Computed values

compound & space group & case & theory & remark & ω$_{max}$(Γ) [1/cm] & observed \\
\hline
AlGa$_{2}$P$_{2}$Sb & No. 119 & - & DFT-PBEsol & without LO-TO splitting & 410 & - \\
ZB indium phosphide & - & -1% strain applied along the [111] axis & Vashishta (force field) & without LO-TO splitting & 325 & unstrained InP (zinc blende, F-43m): highest zone-centre phonon 302 cm⁻¹ (confocal micro-Raman) \\
NbTi$_{2}$CN$_{2}$ & No. 139 & - & DFT-r2SCAN & without LO-TO splitting & 638 & - \\
rock-salt sodium iodide & - & - & DFT-PBEsol & without LO-TO splitting & 121 & NaI (Fm-3m): highest zone-centre phonon 115 cm⁻¹ (film, far-infrared transmission) \\